DFT results

Task: estimate the hybrid DFT (HSE06) result for V substituting for Nb in NbAu2 (space group P6/mmm) (1 in 9).
Answer: electronic density of states near the Fermi level (within about 0.4 eV) 0.309 states/eV per atom, spin polarization ratio near the Fermi energy 11.51 % and maximum local spin moment 2.572 Bohr magnetons

Task: estimate the DFT-PBEsol result for La6IrNi (space group P-1, No. 2).
Answer: electronic density of states near the Fermi level (within about 0.4 eV) 1.306 states/eV per atom

Q: What does AM05 give for V_Sb^{0} (4-fold site) in Ba2Pd4GaSb3 (space group P-4m2, No. 115) (30-atom simulation cell, with respect to the elemental phases) (remark: doubtful: it includes the strain energy of another functional's geometry)?
A: The E_f is 2.6 eV.

Task: estimate the OFR2 result for Ti3TaW4 (space group Cmm2, No. 35).
Answer: theoretical band gap E_g 0.0 eV

Q: What does EAM (force field) give for Co2Pd6Ni (space group Fmmm)?
A: The mean atomic volume is 14 Å³/atom.

Task: estimate the DFT (r2SCAN) result for the (11-20) face of Hf4BiAsP2 (space group P-6m2, No. 187) (thickness t = 3.7 Å).
Answer: mean distance to the closest neighbouring atom 2.589 Å, vertical distance between the film's topmost and bottommost nuclei 3.717 Å and separation of the closest pair of atoms 2.518 Å

Task: estimate the hybrid DFT (HSE06) result for the (001) surface of Sr4CaO5 (space group I4/m) (7.6 Å film).
Answer: IP 4.5 eV

Q: What does HSE06+D3(BJ) give for TaWV2S8 (space group P-6m2)?
A: The electronic density of states near the Fermi level (within about 0.4 eV) is 0.119 states/eV per atom, the spin polarization ratio near the Fermi energy is -18.64 % and the maximum local spin moment is 1.044 Bohr magnetons.

Q: What does DFT (r2SCAN) give for Zr_Te in tellurium trioxide (space group R-3c, No. 167) (1 of 8 replaced)?
A: The lattice constant a is 4.995 Å, the lattice parameter c is 13.32 Å, the mean dopant–neighbour distance over the 6 closest atoms is 2.052 Å and the ΔV_atom/V_atom is 3.987 %.

Q: What does DFT-PBEsol give for Pd4Cu3Al2 (space group P-3m1, No. 164)?
A: The theoretical band gap E_g is 0.0 eV.

Task: estimate the DFT (r2SCAN) result for the (001) face of Zr4NbC4 (space group I4/m, No. 87) (thickness t = 7.0 Å).
Answer: surface energy per unit area 1.7 J/m²

Q: What does hybrid DFT (HSE06) give for pyrite-type SiN2?
A: The lattice constant a is 4.421 Å.
As measured, it has a = 4.437 Å.

Q: What does DFT (r2SCAN) give for the (001) surface of RhCo (space group P2/m) (12.6 Å film) (remark: doubtful)?
A: The workfunction is 5.0 eV.

Q: What does BEEF-vdW give for Cu6ZnGa (space group P-6m2)?
A: The electronic density of states near the Fermi level (within about 0.4 eV) is 0.290 states/eV per atom.

Task: estimate the HSE12 result for the (100) surface of RhPt5 (space group Cmmm) (3.9 Å film) (remark: doubtful).
Answer: electronic density of states near the Fermi level (within about 0.2 eV) 0.555 states/eV per atom

Q: What does DFT (r2SCAN) give for Ba_La (next to 4 La and 12 Pt) in La3YPt8 (space group Cm, No. 8) (1 of 9 replaced)?
A: The ΔE_sub is 0.9 eV.

Q: What does DFT (r2SCAN) give for Tl_Hg in HgZn2S2Se (space group P3m1, No. 156) (1 of 4 replaced) (remark: doubtful: the moment doesn't fit the electron count, so bands are partly filled on this k-mesh)?
A: The net spin magnetic moment per cell is 0.778 Bohr magnetons and the maximum local spin moment is 0.157 Bohr magnetons.

Q: What does MACE-MPA-0 (machine-learned potential) give for Ni5Ge (space group Cmmm, No. 65)?
A: The mean atomic volume is 11 Å³/atom.

Q: What does SOGGA11 give for Co2NiPd11Sb2 (space group I4/mmm, No. 139) (remark: doubtful: it includes the strain energy of another functional's geometry)?
A: The formation energy referenced to the P4/mmm phases of CoNi6Sb and CoPd6Sb is -12.67 meV atom⁻¹.

Task: estimate the MACE-MPA-0 (machine-learned potential) result for IrIn2BiO8 (space group Cmmm, No. 65) (remark: not the ground state; without LO-TO splitting).
Answer: ω_max(Γ) 641 cm^-1

Q: What does hybrid DFT (HSE06) give for Pb_Ag in silver(I) dichromate (space group C2/m, No. 12) (1 of 6 replaced)?
A: The theoretical width of the largest electronic gap close to E_F is 0.980 eV, the theoretical gap between the highest occupied and lowest unoccupied levels is 0.000 eV, the net spin magnetic moment per cell is 1 Bohr magnetons and the maximum local spin moment is 0.475 Bohr magnetons.

Q: What does hybrid DFT (HSE06) give for the (10-10) face of Sc4Au3Ge (space group R-3m, No. 166) (thickness t = 5.5 Å) (remark: doubtful: it includes the strain energy of another functional's geometry)?
A: The surface energy per unit area is 1.2 J/m².

Q: What does rVV10 give for the (001) face of NaGaAs (space group C2/m, No. 12) (thickness t = 14.2 Å)?
A: The electron affinity is 2.9 eV.

Task: estimate the PET-OMat-S (machine-learned potential) result for the (100) face of WSi2C3 (space group Imm2, No. 44) (thickness t = 7.6 Å).
Answer: surface energy per unit area 1.9 J/m²